Calculated properties

Task: estimate the HSE result for RbBBr₄ (Cmcm).
Answer: computed smallest valence-to-conduction band separation at the same k-point 5.97 eV and computed band gap with SOC 5.88 eV

Task: estimate the r²SCAN result for Ba₂CuO₂Cl (R3̄m).
Answer: 5p-projected electron count per Ba site in the occupied bands 5.9, Ba 5p-band center vs. VBM (occupied states) -11.90 eV, 3d-projected electron count per Cu site in the occupied bands 9.5, Cu 3d-band center vs. VBM (occupied states) -1.35 eV, 2p-projected electron count per O site in the occupied bands 5.3 and O 2p-band center vs. VBM (occupied states) -2.51 eV

When MoTe2 (P63/mmc) is measured, the bulk modulus is 39.4 GPa (by x-ray diffraction under pressure, on a powder).
Q: What does r2SCAN+rVV10 give for MoTe2 (Pmn21)?
A: The compression modulus is 40 GPa.

Q: What does HSE give for Mn₃Sc₃S₈ (C2/m)?
A: The computed smallest valence-to-conduction band separation at the same k-point is 1.16 eV.

Task: estimate the r²SCAN result for MgGa4Al (P6/mmm).
Answer: Ga 4s PDOS at EF (states/eV/Ga atom) 0.088, Ga 4p PDOS at EF (states/eV/Ga atom) 0.28 and Al 3p PDOS at EF (states/eV/Al atom) 0.20

Task: estimate the r2SCAN+rVV10 shifted to the HSE06 gap result for C₁₁H₁₁BrO₂S (P1̄).
Answer: lowest photon energy with direct absorption coefficient α_dir ≥ 1 μm⁻¹ 4.79 eV, computed energy difference ΔE (absorption onset minus band gap) 0.04 eV, lowest photon energy with direct absorption coefficient α_dir ≥ 10 μm⁻¹ 4.87 eV, optical absorption coefficient for vertical transitions at a wavelength of 589 nm 0.00 per μm and ideal solar cell efficiency for a 0.5 μm thick absorber with direct absorption only 0.0 %

Q: What does r²SCAN give for Hf₂NiSi₃ (Fmmm)?
A: The 5d-projected electron count per Hf site in the occupied bands is 3.3, the occupied Hf 5d band centre relative to EF is -3.12 eV, the 3d-projected electron count per Ni site in the occupied bands is 8.9, the occupied Ni 3d band centre relative to EF is -2.88 eV, the 3p-projected electron count per Si site in the occupied bands is 3.0 and the occupied Si 3p band centre relative to EF is -4.76 eV.

Task: estimate the r2SCAN+rVV10 result for C₁₈H₁₀F₄ (P1̄).
Answer: energy above the convex hull 233 meV per atom, atomization energy per atom 5.42 eV per atom and ρ_calc 1.62 g/cm^3